Benchmark for Ag5Pb2O6 (P-31m)

Lattice constant a: calculated: r²SCAN 5.948 Å; GGA-PBEsol 5.913 Å; GGA-PBE 6.056 Å | experiment: 5.932 Å (hexagonal layered, Kagome silver layers, powder, diffraction); 5.941 Å (diffraction)
Lattice constant c: calculated: r²SCAN 6.468 Å; GGA-PBEsol 6.427 Å; GGA-PBE 6.503 Å | experiment: 6.435 Å (diffraction); 6.41 Å
Band gap: calculated: WC 0.00 eV; TPSS 0.00 eV; GGA-PBE 0.00 eV; LDA 0.00 eV; r²SCAN 0.00 eV; revPBE 0.00 eV; vdW-DF-C09 0.00 eV; GGA-PBEsol 0.00 eV | experiment: 0 eV (a metal, no gap)
Debye temperature: calculated: r²SCAN 196 K | experiment: 186 K (hexagonal layered, Kagome silver layers, single crystal, calorimetric, specific heat)
Volume: calculated: vdW-DF-C09 15.26 Å³/atom; PET-OMat-S (machine-learned potential) 15.84 Å³/atom; SevenNet-0 (machine-learned potential) 15.97 Å³/atom; r²SCAN 15.24 Å³/atom; GGA-PBE 15.89 Å³/atom; LDA 14.73 Å³/atom; GGA-PBEsol 14.97 Å³/atom | experiment: 15.13 Å³/atom (diffraction); 15.03 Å³/atom (diffraction)